According to DFT-r2SCAN, MgBe2Nb2S6 (magnesium beryllium niobium sulfide) (Pc) has a V/N of 16.9 Å³ per atom. At the DFT-r2SCAN level, Ca3Ta2O8 (calcium tantalum oxide) (P1) shows a V/N of 12.8 Å³ per atom. At the DFT-r2SCAN level, Li2BaCaN2 (lithium barium calcium nitride) (P-4m2) shows a V/N of 17.7 Å³ per atom. According to DFT-PBE, AgAlSi2S6 (P4_2/m) has a V/N of 24.7 Å³ per atom. According to DFT-r2SCAN, Ni4Sb (I4/m) has a V/N of 12.1 Å³ per atom. At the HSEsol level, Cs4RbBr5 (R-3m) shows a V/N of 37.5 Å³ per atom. According to DFT-r2SCAN, RbLiMgI4 (rubidium lithium magnesium iodide) (I222) has a V/N of 42.5 Å³ per atom. According to r²SCAN+rVV10, Rb2HgSnTe4 (rubidium mercury tin telluride) (I-42m) has a V/N of 35.8 Å³ per atom. In experiments on Rb2HgSnTe4 (I-42m), the volume is 35.31 Å³/atom (100 K, diffraction).